Computed values

| Compound | Space group | Case | Theory | Remark | Result | experiment |
|---|---|---|---|---|---|---|
| low-density a-InGaZnO4 model with ρ = 5.24 g·cm⁻³ | - | Ga atom (with a share of the trapped electrons; neighbours O at 1.86, 1.89 and 1.95 Å; nearest metal Ga at 2.58 Å; 1.44 Å from the defect) at an O vacancy holding one H (charge -1; as H on metal; the missing O was bonded to 2 Ga and 1 Zn; nearest metals Ga at 1.4 Å, Ga at 1.4 Å, Zn at 1.9 Å, Ga at 3.8 Å and In at 3.8 Å) | LAK ΔSCF on r²SCAN geometries | not checked against measurements; a learned potential made the glass; metals trap two of the electrons, and in HSE06 such forms are almost never as stable as charge +1; without the cell's charged background, about 0.2 eV higher per unit of positive charge | XPS chemical shift ΔEb of the Ga 2p level relative to its mean in the defect-free film -0.41 eV | - |
| diamond cubic Si | Fd-3m | In on Si's site next to N on Si's site, charge 0, C3v symmetry, atom: the defect's N, with 3 Si and 1 In as neighbours | r2SCAN meta-GGA | - | on-site force constant along the stiffest axis (all other atoms fixed) 13.5 eV/Å²; middle eigenvalue of the on-site force-constant matrix with all other atoms held fixed 13.3 eV/Å²; minimum principal value of the onsite force-constant tensor Φii (all other atoms clamped) 7.17 eV/Å² | - |
| amorphous indium gallium zinc oxide with an atomic ratio of In:Ga:Zn = 5:1:6 | - | In atom (bonded to 5 O; 2.71 Å from the defect) at an O vacancy (charge 0; the missing O was bonded to 1 In, 1 Ga and 1 Zn; nearest metals Zn at 1.5 Å, Ga at 1.7 Å, In at 2.7 Å, Zn at 3.2 Å and Zn at 3.4 Å) | r2SCAN meta-GGA | not checked against measurements; a learned potential made the glass; it may ionize in a larger cell; with the core hole its sign may differ | In 1s binding energy shift in the initial-state approximation, relative to the In mean in the pristine film 0.28 eV; initial-state indium 1s core-electron binding energy minus that of the same atom without the defect -0.07 eV | - |
| cyclo[C(CH3)CH2CH2CH2CH2]* → cyclo[C(CH3)CH2CH2CH2CH]* + H* on Ir(211) | - | - | RPBE//rev-vdW-DF2 | - | activation energy (Ea) relative to the adsorbed reactant state 0.08 eV | - |
| first transition state in the aqueous cleavage of the B-O bond of B(OH)2-OSi(OH)3 (a cluster model of borosilicate glass) by OH⁻ with N(CH3)4⁺ | - | 3 further explicit waters, etchant at 1 mol/L, its parts already together, associative path; at this point: B-O forms and H transfer | ωB97M-V/SMD//B3LYP-D4 | - | Wiberg bond index of the B–O bond to the leaving group 0.90; intrinsic atomic orbital partial charge on the central boron atom 0.90 e; charge of the departing O atom in the intrinsic atomic orbital basis -0.89 e; Wiberg bond index of the forming B–O bond 0.32 | - |
| c-boron nitride | - | germanium replacing boron (Ge(B)), Δμi = 0 for all elements, relative to the elemental phases | HSE06 hybrid DFT | not checked against measurements | formation energy with the Fermi level at midgap 6.17 eV; most stable charge state with the Fermi level at midgap 1 e; defect formation energy at the valence band maximum (q = +1) 3.27 eV | - |
| gaseous TaF5(OMe2)⁻ | - | doublet, anion of: (dimethyl ether)pentafluorotantalum | ωB97X-D3(BJ) | - | maximum Hirshfeld atomic spin population for F 0.06; Hirshfeld spin population on the dimethyl ether ligand 0.04 | - |
| hafnon (hafnium silicate) | - | silicon on the hafnium site (Si(Hf)), charge +2, spin 1, about C1 symmetry, nucleus: Si with 4 O at 1.60 to 1.72 Å, 1.72 Å from the atom with the most spin | r²SCAN on HSE06 geometries | a lower, rearranged state exists; the isotropic part lacks core polarization | isotropic hyperfine interaction with the ²⁹Si nucleus 15.3 MHz; ²⁹Si anisotropic HFCC A_aniso (A∥ = A_iso + 2A_aniso) -0.39 MHz | - |
| hydroxyl-terminated α-Al2O3(0001) at a bridging OH coverage of 15.3 nm⁻² | - | Ga atom (bonded to 3 C, and to O of the surface) of intact adsorbed GaEt3, surface coverage 0.73 nm⁻² | r²SCAN+rVV10 | - | bond distance R(Ga–C) 2.01 Å; adsorbate–surface Ga–O bond length 2.13 Å; height along the surface normal, measured from the adsorbate-free slab's topmost heavy atom 2.3 Å | - |
| amorphous Si3N4 surface with 4.3 NH2 nm⁻² and 4.3 NH nm⁻² | - | reaction [C5H7O2]* + Hf(NO3)4 → NO3* + [C5H7O2]Hf(NO3)3 at a full inhibitor layer of acetylacetone (enol) (bound by Hacac + NH2* → C5H7O2* + NH3; 3.4 per nm²), less one molecule per cell,, 1.16 nm² supercell | r²SCAN+rVV10 | not checked against measurements; its edge-sharing tetrahedra may be unusually reactive; one patch of a glass that a learned potential made; the slab has a lower form | reaction energy with the products still adsorbed, referenced to the separated reactants -1.58 eV | - |
| the reaction C2H4* → CH2CH* + H* on Sc/Si-terminated ScSi(010) (axes c < a < b) | - | - | r²SCAN+rVV10//rev-vdW-DF2 | the same calculation in rev-vdW-DF2 missed its lab check | activation energy (Ea) relative to the adsorbed reactant state 0.98 eV; apparent activation barrier, referenced to the gas-phase reactant -0.04 eV | - |
| 4H-SiC | P63mc | P on Si's site next to interstitial O, 4H polytype, charge +1, on the Si site with 4 C at 1.88 to 1.89 Å and the C site with 4 Si at 1.88 to 1.90 Å, atom: O with 1 C at 1.40 Å and 2 Si at 1.61 to 2.01 Å, part of the defect | PBEsol ΔSCF on r²SCAN geometries | such values missed their lab check | O 1s BE shift referenced to the oxygen-on-carbon defect with charge +2 -1.36 eV | - |
| MoNiP | P-62m | - | r2SCAN meta-GGA | - | lattice parameter a 5.810 Å; unit cell dimension c 3.733 Å | a = 5.861, c = 3.704 Å (diffraction) |
| copper–tantalum neutral-atom pair in isolation | - | energy: CM frame, scattering: classical, potential: repulsive part, state: lowest found | scalar-relativistic CCSD(T) | not checked against measurements; less sure, as one determinant describes the pair poorly | σMT(E = 100 eV) 4.10 Å²; σMT(E = 300 eV) 2.68 Å² | - |
| SiClCH3 adsorbed on δ-Ni2Si(100) (b < a < c setting) with Ni termination | - | - | r²SCAN+rVV10//rev-vdW-DF2 | the same calculation in rev-vdW-DF2 missed its lab check; some starts fell apart, so it may be short-lived | reaction energy of formation from gaseous CH4, SiH4, HCl and H2 -2.12 eV | - |
| Cu3Ti | Pmmn | r²SCAN geometry, a < c < b setting | PBEsol + Boltzmann transport with a constant mean free path | the same calculation in r2SCAN missed its lab check; the mean Hall coefficient's sign depends on the scattering that is assumed; so anisotropic that a polycrystal's value can lie far from the mean | low-field Hall coefficient R0 for H ∥ a at T = 295 K -0.339 ×10⁻¹⁰ m³/C; weak-field ordinary Hall coefficient at 295 K with the magnetic field along the b axis 1.06 ×10⁻¹⁰ m³/C; normal Hall coefficient at 295 K in a weak magnetic field parallel to c (negative for n-type conduction) 1.23 ×10⁻¹⁰ m³/C; directionally averaged low-field Hall coefficient R0 at T = 295 K 0.648 ×10⁻¹⁰ m³/C | - |
| the reaction BH2F* → BH2* + F* on Rh(111) | - | - | r²SCAN+rVV10//rev-vdW-DF2 | not checked against measurements; the slab's lower magnetic state isn't used | energy of reaction with all species adsorbed separately -1.05 eV | - |
| vacuum-separated ZrO2 (101) slab containing 6 cation planes and constructed from the tetragonal structure (space group P42/nmc) | - | Sr in the cation layer nearest the surface, 1 Sr-for-Zr substitution and 1 missing O per 45 Å² cell, nothing adsorbed, axes of the 3.6 × 3.6 × 5.2 Å cell | r²SCAN+rVV10 | not checked against measurements | solution energy relative to rock-salt SrO and monoclinic ZrO2 -1.722 eV per Sr; vacuum-level step change ΔΔE_vac (doped minus undoped, dopant side minus opposite side) -0.79 eV | - |
| adsorbed cyclo-C(CCH3)CHCH(O)CHCH on the (10-11) surface of ruthenium | - | - | rev-vdW-DF2 | this method missed its lab check | E_form (ref. CH4(g), H2O(g), H2(g)) 5.27 eV | - |
| S at the Σ11 (332)[1-10] symmetric tilt grain boundary in fcc Cu | - | 0.83 solute atoms per nm² | DFT (PBEsol) | the same calculation in r2SCAN missed its lab check | strongest-binding-site segregation energy, relative to the most stable site in bulk Cu (negative if bound) -0.63 eV | - |
| gas-phase reaction SrCp2 + HF → SrCpF + CpH | - | - | transition-state theory on r²SCAN-D4//PBE0-D3(BJ) | not checked against measurements; the saddle lies below the separated products; the reactants first form a complex; the barrier from the reactants' complex may be much higher; at the collision or kT/h limit | common logarithm of the pseudo-unimolecular rate constant in s⁻¹ at 200 °C with the co-reactant at 100 Pa 6.9; common logarithm of the pseudo-unimolecular rate constant in s⁻¹ at 300 °C with the co-reactant at 100 Pa 6.9; common logarithm of the pseudo-unimolecular rate constant in s⁻¹ at 400 °C with the co-reactant at 100 Pa 6.9 | - |
| the reaction Al(CH3CH(CH2)CH3)2* + ScCl3* → Al(CH3CH(CH2)CH3)2Cl* + ScCl2* on Al/Sc-terminated Al3Sc(111) | - | - | optB88-vdW//rev-vdW-DF2 | the same calculation in rev-vdW-DF2 missed its lab check | Ea relative to separately adsorbed reactants 1.07 eV | - |
| *AlHI2 → *AlHI + *I on Al3Ti(110) (Al-terminated) | - | - | rev-vdW-DF2 | this method puts whole depositions too far uphill | energy of reaction with all species adsorbed separately 0.26 eV | - |
| dissociative electron ionisation of an isolated CClBr molecule giving neutral CCl, Br⁺ and 2 outgoing electrons | - | - | B2GP-PLYP-D3(BJ)//ωB97X-D3(BJ) | this method's mean absolute error is over its lab check's limit | 0 K thermochemical limit for the reaction 14.21 eV | - |